Simulation summary

BaSrFe2O6 [P4/mmm] | PET-OMat-S (machine-learned potential) | bulk modulus 121 GPa
Nb3Bi4LiO14 [#15], +4.5% [001]/[010] shear strain | HSE06 | calculated band gap 4.08 eV; vs observed: unstrained Nb3Bi4LiO14 (C2/c): band gap 3.0 eV (UV-visible spectra)